Simulation summary

Crystal & Space group & Case & Functional & Volume per atom [Å³ per atom] & experiment \\
\hline
iron nickel phosphide FeNi2P2 & C2/m & no spin & r2SCAN meta-GGA & 11.2 & - \\
cesium copper nickel telluride CsCu3NiTe3 & Pmm2 & - & r2SCAN+rVV10 & 24.0 & - \\
La2YbPb & P4/mmm & - & r2SCAN meta-GGA & 32.0 & - \\
KRh2P2 & I4/mmm & - & r2SCAN meta-GGA & 20.0 & volume = 19.59 Å³/atom (diffraction) \\
Te2Se & C2 & - & optB86b-vdW & 30.1 & - \\
ScGe2Cl6F & P-6m2 & - & r2SCAN+rVV10 & 25.2 & - \\
Mg2Pt5Zn3 & Cmmm & - & r2SCAN meta-GGA & 14.6 & - \\
WO2F2 & Cmcm & - & r2SCAN+rVV10 & 12.4 & - \\
PbCl2-type BaBrCl & Pnma & - & r2SCAN meta-GGA & 31.6 & - \\
Li2CuUO4 & I4/mmm & - & r2SCAN+U & 10.7 & - \\
GaAl6 intermetallic & R-3m & - & r2SCAN meta-GGA & 16.0 & - \\
platinum telluride Pt3Te2 & R-3m & - & vdW-DF-cx & 21.5 & - \\
NiPtP4 & P21/c & - & r2SCAN+rVV10 & 14.5 & - \\
Rb2AgBi intermetallic & Cmcm & - & r2SCAN+rVV10 & 38.4 & - \\
manganese arsenide MnAs2 & Pnnm & - & DFT (PBE) & 16.0 & - \\
CuHg2S2I & Cmc21 & - & r2SCAN+rVV10 & 25.9 & - \\